MgO, (110) film, about 10 Å thick, with Zn for the outermost Mg
functional: DFT (PBE)
IP: 5.7 eV

monoclinic Pb4SSe2Te (C2/m, no. 12), (100) face, 21.3 Å slab
functional: PBE0@PBE
IP: 5.7 eV

2H-WTe2, two-dimensional structure, N = 4 layers
functional: DFT (PBE)
IP: 3.9 eV

3C-AlN, (110) face, 9.3 Å slab
functional: DFT (PBE)
IP: 5.7 eV
measured: AlN (P63mc): ionisation energy = 9.5 eV (air-exposed epitaxial film, unchanged after sputter and anneal, synchrotron ARUPS)

rhombohedral Bi, (0001) face, 3.9 Å slab
functional: DFT (LDA)
IP: 4.9 eV

LiZnN (F-43m), (110) surface, 8.6 Å film
functional: PBE+D3(BJ)
IP: 3.8 eV

rhombohedral Bi2Te2S (R-3m, no. 166), two-dimensional structure, layer number N = 1
functional: PBE+D3(BJ)
IP: 5.4 eV

monoclinic Cd3Zn2Se4Te (Cm, no. 8), (010) face, 6.5 Å slab
functional: DFT (PBE)
IP: 5.6 eV

rhombohedral ordered Sc0.75In0.25N (R-3m, no. 166), (11-20) face, 8.0 Å slab
functional: PBE0
IP: 4.5 eV

rhombohedral Ga2SbBi (R3m, no. 160), (11-20) face, 4.5 Å slab
functional: DFT (r2SCAN)
IP: 4.8 eV

monoclinic ordered Sn0.5Ge0.5Se (P21/m, no. 11), two-dimensional structure, N = 2 layers
functional: SCAN
IP: 4.9 eV

hexagonal SnO2 (P63mc, no. 186), two-dimensional structure, layer number N = 1
functional: r2SCAN+D3(BJ)
IP: 8.7 eV
measured: SnO2 (rutile, P42/mnm): ionisation energy = 8.5 eV

tetragonal ordered Ga0.8Al0.2N (I-4, no. 82), (100) face, 10.6 Å slab
functional: HSE06@PBE
IP: 6.3 eV

RbLiO (P63/mmc), (11-20) surface, 5.1 Å film
functional: DFT (LDA)
IP: 3.0 eV

orthorhombic ordered InAs0.6Sb0.4 (Imm2, no. 44), (100) face, 6.8 Å slab
functional: DFT (LDA)
IP: 4.9 eV

Sc4Se2Te3S, two-dimensional structure
functional: DFT (PBEsol)
remark: doubtful
IP: 5.3 eV